DFT-PBEsol run on Sc6RuGa2 in P-62m (remark: without LO-TO splitting) finished: highest phonon wavenumber at q = 0 (without LO–TO splitting) = 260 cm-1
PBEsol+D3(BJ) run on α-CuAlBr4 in P-42c, (101) surface, 15.0 Å film finished: VBM depth below vacuum = 5.69 eV
DFT-HSE06 run on Sc3SeTeS in C2/c finished: calculated band-gap energy = 0.00 eV
DFT-HSE06 run on tistarite (dititanium trioxide), Ge atom occupying a Ti lattice site, substitution level 1/16 finished: density of states within about 0.4 eV of the Fermi energy = 0.027 states/eV per atom
optB88-vdW run on Y2Sc3InN6 in P2/m, neutral vacancy on the N sublattice (next to 1 In, 3 Sc and 2 Y), 24-atom host supercell, chemical potentials taken from the elemental phases (remark: doubtful: it includes the strain energy of another functional's geometry) finished: E_f = 3.13 eV
HSEsol run on WCoPt in Imm2, neutral W-on-Co antisite, 27-atom cell finished: density of states within about 0.4 eV of the Fermi energy = 0.522 states/eV per atom
DFT-r2SCAN run on HfTaC2 in P4/nmm, (101) surface, 9.0 Å thick film finished: surface energy γ = 3.88 J m-2
PBEsol+D3(BJ) run on Cs3RbBi4H4 in P1 (remark: doubtful: it includes the strain energy of another functional's geometry) finished: formation enthalpy = -0.17 eV/atom
DFT-HSE06 run on NbSn3S8, Zr substituting for Nb in a sheet, 1 in 4 (remark: doubtful: it includes the strain energy of another functional's geometry) finished: substitution energy E_sub = -2.01 eV
DFT-r2SCAN run on Ca2La2Ir8As7P in I4mm finished: density of states within about 0.4 eV of the Fermi energy = 0.440 states/eV per atom
DFT-PBEsol run on InGaPSb in Pmm2, (100) surface, 18.9 Å film finished: calculated band-gap energy = 0.21 eV
DFT-r2SCAN run on CoPtNi2Al2 in P4mm, Cu atom occupying a Co lattice site, substitution level 1/4 finished: density of states within about 0.4 eV of the Fermi energy = 0.613 states/eV per atom, spin polarization near the Fermi level = -22.97 %, total spin magnetic moment of the cell = 5.647 μB, maximum local spin moment = 1.710 μB
DFT-r2SCAN run on Ta5Fe in P4/mmm, (101) surface, 12.1 Å thick film finished: surface energy γ = 2.90 J m-2
DFT (LDA) run on HfZrMo2Si2 in Pmn21 (remark: doubtful: it includes the strain energy of another functional's geometry) finished: formation enthalpy = -0.75 eV/atom
DFT-PBEsol run on L1₂-ordered Pt3Ag, Au atom occupying a Pt lattice site, substitution level 1/24 finished: substitution energy E_sub = 0.17 eV
DFT-r2SCAN run on TaRh2 in Pnma finished: atomic volume = 15.1 A^3/atom
PBEsol+DMFT run on iron monoaluminide (FeAl) in Imma, (001) surface, 8.2 Å thick film finished: calculated band-gap energy = 0.00 eV; vs lab value: bulk FeAl (Pm-3m): band gap = 0 eV (metallic, no gap)
DFT (LDA) run on ZnGa2Se4 in P-42m, Bi substituting for Se, 1 in 16 (remark: doubtful: it includes the strain energy of another functional's geometry) finished: substitution energy E_sub = 2.20 eV
r2SCAN+SOC run on Ru5Rh2Al7 in P2/m, Cu atom occupying a Ru lattice site (site 2 of 3), substitution level 1/10 (remark: doubtful: it includes the strain energy of another functional's geometry) finished: substitution energy E_sub = 0.21 eV
DFT-HSE06 run on SrGe2I6, free-standing 2D crystal finished: VBM depth below vacuum = 6.51 eV
rev-vdW-DF2 run on Ti2TaMoS8 in Imm2 finished: formation enthalpy = -1.21 eV/atom
DFT-r2SCAN run on Pb2SnS3 in Immm, (100) surface, 8.3 Å thick film finished: average nearest-neighbour interatomic distance = 2.671 Å, film thickness t from the outermost nuclear positions = 6.636 Å, separation of the closest pair of atoms = 2.604 Å
r2SCAN+D4 run on Ag2AsSe3 in Imm2, (010) surface, 18.0 Å thick film finished: calculated band-gap energy = 0.00 eV
DFT-HSE06 run on SrPd2Sb in Pnma, (100) surface, 7.8 Å thick film finished: calculated band-gap energy = 0.00 eV